formula	symmetry	system	functional	calculated minimum vertical band gap [eV]	measured
rhombohedral YInAl2O6	R32, No. 155	-	WC	2.298	-
SrCaZr2O6	I-42m	-2% uniaxial strain along [001]	PBEsol	3.838	-
orthorhombic magnesium germanium nitride	-	-	HSE06@PBE	4.127	MgGeN2 (Pna21): band gap = 4.28 eV (film, optical transmittance)
Bi3SbTe6	-	two-dimensional crystal	HSE06	1.550	-
β-gallia	-	+3% uniaxial strain along [010], other dimensions held	HSE06@PBE	3.359	unstrained Ga2O3 (β, C2/m): smallest direct gap = 4.9 eV (ARPES)
SiO2	P6222	+3% biaxial strain in the (0001) plane, other dimensions held	HSE06@PBE	7.329	unstrained SiO2 (P42/mnm): optical gap = 8.75 eV (single crystal, 290 K, optical absorption threshold)
GaAl3N4	P-43m	+2% biaxial strain in the (001) plane	GW (G0W0 from PBEsol)	4.453	Al0.75Ga0.25N (alloy, wurtzite, P63mc): band gap = 5.25 eV (film, 300 K, deep-UV photoluminescence)
trigonal lanthanum silver oxysulfide	P3m1, No. 156	at 1.5 GPa	HSE06	1.069	-
Sn3V2O8	-	two-dimensional crystal, +2.4% biaxial strain in its plane	revPBE	2.431	-
rhombohedral silver antimony disulfide	R-3, No. 148	-	HSE06@PBE	1.599	AgSbS2 (miargyrite, monoclinic, Cc): band gap = 1.72 eV (powder, diffuse reflectance spectroscopy)
Janus SnSSe	P3m1, No. 156	+0.5% biaxial strain in the (0001) plane	HSE06	1.713	-
monoclinic Cs2O6BrCl	Cm, No. 8	-	PBE0@PBE	6.380	-
tetragonal PbSn4Se5	I4/mmm, No. 139	-	HSE06	0.171	-
GeSi2N4	Pm	+1% uniaxial strain along [010]	PBE	3.517	-
orthorhombic GeTiO4	Pmmm, No. 47	-	HSE06	3.148	-
PbZnSe2	P-6m2	-	r2SCAN	0.575	-
defect chalcopyrite CdAl2Te4	I-4	+3% biaxial strain in the (001) plane, other dimensions held	LDA	1.567	-
trigonal YGe2SbTe5	P3m1, No. 156	+1.5% biaxial strain in the (0001) plane, other dimensions held	LDA	0.581	-
Pb3SnTi2O9	Cmmm	-	PBEsol	2.367	-
monoclinic Ge2SnN4	Cc, No. 9	-	SCAN	1.302	-
monoclinic NaInI2O6	Pc, No. 7	+1.5% biaxial strain in the (001) plane	HSE06@PBE	1.870	-
orthorhombic OsSnS	Pmn21, No. 31	-	GW (G0W0 from PBE)	1.284	-
tetragonal ordered Cd0.25Mg0.75O	P-4m2, No. 115	-	HSE06@PBE	3.088	-
monoclinic Ge2HfN4	Cc, No. 9	-	PBE	1.605	-
tetragonal Ba2ZrHfO6	P4/mmm, No. 123	on the lattice of Ba2ZrTiO6	vdW-DF-C09	3.364	-
tetragonal bismuthyl chloride	P4/nmm, No. 129	-	PBE0@PBE	4.810	smallest direct gap = 3.5 eV (298 K, optical absorption)
SnTeO4	Cmmm	at 15 GPa	GW (G0W0 from PBE)	2.818	-
MoSSe	-	two-dimensional crystal, -1% biaxial strain in its plane	HSE06	2.172	-
rhombohedral ordered AlAs0.5Sb0.5	R3m, No. 160	-	r²SCAN+rVV10	0.887	-
cubic Cs2PdF6	Fm-3m, No. 225	-	r2SCAN	2.790	-
trigonal ordered WS1.25Se0.75	P3m1, No. 156	-3% biaxial strain in the (0001) plane, other dimensions held	LDA	1.628	-
monoclinic HfSnS3O	Cm, No. 8	-	r2SCAN	0.800	-